GLLB-SC run on α-NaFeO2-type HfSrN2 finished: computed bandgap energy = 1.65 eV
rev-vdW-DF2 run on W3Ag (P2/m), at 5 GPa finished: computed bandgap energy = 0.00 eV
DFT-PBE run on HfZrTa2S8 (P2/m), -3% uniaxial strain along [010], other dimensions held finished: computed bandgap energy = 0.00 eV
RPBE run on NbZrTi2O8 (niobium zirconium titanium oxide) (No. 25) finished: computed bandgap energy = 0.00 eV
DFT-PBE run on V2Al5 (P4/mbm) finished: computed bandgap energy = 0.00 eV
DFT-PBEsol run on GeSi2N4 (No. 6), -1% isotropic strain within the (001) plane finished: computed bandgap energy = 3.43 eV
HSE06@PBE run on silica (No. 181), ε_[1-100] = +1.2%, uniaxial finished: computed bandgap energy = 7.36 eV [experimental value: unstrained SiO2 (α-quartz, P3121): band gap 8.9 eV]
GW (G0W0 from PBE) run on AlGaAsSb (No. 160) finished: computed bandgap energy = 0.94 eV
DFT-PBE run on Al2S3 (R3) finished: computed bandgap energy = 1.97 eV [experimental value: Al2S3 (α, P61): band gap 4.1 eV (300 K)]
PBE+D3(BJ) run on bismuth monoselenide (No. 216) finished: computed bandgap energy = 0.00 eV
AM05 run on rocksalt hafnium carbide (No. 225), ε_[001] = +1.5%, uniaxial finished: computed bandgap energy = 0.00 eV
DFT-PBEsol run on Y8O8STe3 (P4/mmm) finished: computed bandgap energy = 1.02 eV
DFT (LDA) run on zincblende beryllium selenide (No. 216), ε_[110] = +1%, uniaxial finished: computed bandgap energy = 2.34 eV [experimental value: unstrained BeSe (F-43m): band gap 4.0 eV]
HSE06@PBE run on Al3AsSb2 (Imm2), +0.8% biaxial strain in the (001) plane finished: computed bandgap energy = 1.58 eV
GW (G0W0 from PBEsol) run on wurtzite gallium phosphide (No. 186), ε_biax = +1.5% in the (0001) plane, all other strains zero finished: computed bandgap energy = 1.74 eV [experimental value: GaP (wurtzite, P63mc): band gap 2.13 eV (nanostructure, 4 K)]
DFT-r2SCAN run on rocksalt indium nitride (No. 225) finished: computed bandgap energy = 0.43 eV [experimental value: InN (phase not stated): band gap 0.7 eV (typical value)]